| Compound | Symmetry | System | Theory | Result | experiment |
|---|---|---|---|---|---|
| ordered Bi2S0.5Te2.5 | Cm, no. 8 | - | HSE06+D3 | cell parameter a 20.89 Å; b-axis length 4.318 Å; lattice parameter c 7.467 Å; crystallographic density Dx 7.483 g/cc; mean NN distance 2.972 Å; β (conventional cell) 97.05 degrees | - |
| Cs2ThI6 | P-3m1, no. 164 | - | HSE06 hybrid DFT | cell parameter a 8.622 Å; lattice parameter c 7.155 Å | - |
| MgCd2S2Se | Cm, no. 8 | - | HSE06 hybrid DFT | cell parameter a 15.38 Å; b-axis length 4.178 Å; lattice parameter c 9.931 Å | - |
| Ba2Sr6Ca | C2/m, no. 12 | - | r2SCAN meta-GGA | cell parameter a 13.45 Å; b-axis length 6.171 Å; lattice parameter c 12.89 Å; crystallographic density Dx 2.720 g/cc; mean NN distance 4.192 Å; β (conventional cell) 106.4 degrees | - |
| Mn3RhN | P-4m2, no. 115 | Co replacing Rh (CoRh), 1 in 8 | r2SCAN meta-GGA | cell parameter a 3.942 Å; lattice parameter c 3.884 Å; average of the 12 shortest interatomic distances from the doping site 2.776 Å; relative variation of the volume per atom -0.212 % | - |
| ZrRhAs | F-43m, no. 216 | - | DFT (PBEsol) | cell parameter a 6.035 Å | - |
| AuCu3-type YTl3 | Pm-3m | - | r2SCAN meta-GGA | cell parameter a 4.733 Å; crystallographic density Dx 10.99 g/cc; mean NN distance 3.347 Å; smallest interatomic separation 3.347 Å | a = 4.678 Å (experimental value quoted from Havinga et al. 1970) |
| KLuO2 | R-3m, no. 166 | - | r2SCAN meta-GGA | cell parameter a 3.372 Å; lattice parameter c 18.54 Å | - |
| Y2Pd3PtGe4 | C222 | Cd substituting for Pd (5-fold site), 1 in 9 | r2SCAN meta-GGA | cell parameter a 5.985 Å; b-axis length 6.002 Å; lattice parameter c 10.39 Å; average of the 5 shortest interatomic distances from the doping site 2.659 Å; relative variation of the volume per atom 1.950 % | - |
| In3Se2 | R-3m, no. 166 | - | r2SCAN meta-GGA | cell parameter a 4.109 Å; lattice parameter c 27.68 Å | - |
| SrPd2Bi2 | P-1, no. 2 | Ge replacing Bi (GeBi) (5-fold site), 1 in 12 | DFT (PBEsol) | cell parameter a 4.770 Å; b-axis length 4.822 Å; lattice parameter c 10.63 Å; average of the 5 shortest interatomic distances from the doping site 2.466 Å; relative variation of the volume per atom -1.744 % | - |
| PdNiSn | P2_1/m, no. 11 | - | r2SCAN meta-GGA | cell parameter a 3.936 Å; b-axis length 3.764 Å; lattice parameter c 6.402 Å; crystallographic density Dx 10.06 g/cc; mean NN distance 2.603 Å; β (conventional cell) 98.94 degrees | - |
| AgIF6 | Fm-3m | Pt substituting for Ag, 1 in 4 | r2SCAN meta-GGA | cell parameter a 8.766 Å | - |
| caesium auride oxide | P6_3/mmc, no. 194 | S replacing O (SO), 1 in 6 | r2SCAN meta-GGA | cell parameter a 7.904 Å; lattice parameter c 7.433 Å; average of the 6 shortest interatomic distances from the doping site 3.252 Å; relative variation of the volume per atom 5.881 % | - |
| YSnSe2O | Cmme, no. 67 | Zr replacing Y (ZrY), 1 in 6 | rVV10 | cell parameter a 5.526 Å; b-axis length 5.532 Å; lattice parameter c 15.05 Å; average of the 4 shortest interatomic distances from the doping site 2.111 Å; relative variation of the volume per atom -1.415 % | - |
| Hf5In2 | - | (100) film, about 13 Å thick ({211} on the underlying cubic axes) | DFT (PBEsol) | cell parameter a 3.102 Å; b-axis length 7.642 Å; mean NN distance 2.989 Å; thickness between the outermost atoms 11.28 Å | - |
| Hf8C4N | R-3m, no. 166 | - | r2SCAN meta-GGA | cell parameter a 6.534 Å; lattice parameter c 15.81 Å; crystallographic density Dx 12.70 g/cc; mean NN distance 2.263 Å; average distance from Hf to its 3 nearest neighbors 2.267 Å | - |
| TiPdGe | P31m, no. 157 | Ru replacing Pd (RuPd), 1 in 9 | r2SCAN meta-GGA | cell parameter a 6.595 Å; lattice parameter c 3.691 Å; average of the 4 shortest interatomic distances from the doping site 2.468 Å; relative variation of the volume per atom -0.355 % | - |
| ZrSi2 | C2/c | Cd substituting for Zr, 1 in 10 | r2SCAN meta-GGA | cell parameter a 3.695 Å; b-axis length 15.11 Å; lattice parameter c 3.659 Å; average of the 10 shortest interatomic distances from the doping site 2.891 Å; relative variation of the volume per atom 1.620 % | - |
| TeS | P2_12_12_1, no. 19 | - | r2SCAN+D3(BJ) | cell parameter a 6.640 Å; b-axis length 7.513 Å; lattice parameter c 10.44 Å | - |
| Co3Cu2Al2 | R3m, no. 160 | - | r2SCAN meta-GGA | cell parameter a 2.618 Å; lattice parameter c 43.17 Å | - |
| Ti3Sn | Pm-3m, no. 221 | Ba replacing Ti (BaTi), 1 in 24 | DFT (PBEsol) | cell parameter a 4.157 Å; average of the 12 shortest interatomic distances from the doping site 3.064 Å; relative variation of the volume per atom 3.232 % | - |
| ScAgTe2 | P-42_1m, no. 113 | - | r2SCAN meta-GGA | cell parameter a 6.931 Å; lattice parameter c 4.483 Å | - |
| γ′-TaCo3 | - | Ga replacing Co (GaCo), 1 in 24 | r2SCAN meta-GGA | cell parameter a 3.614 Å; average of the 12 shortest interatomic distances from the doping site 2.592 Å; relative variation of the volume per atom 1.096 % | - |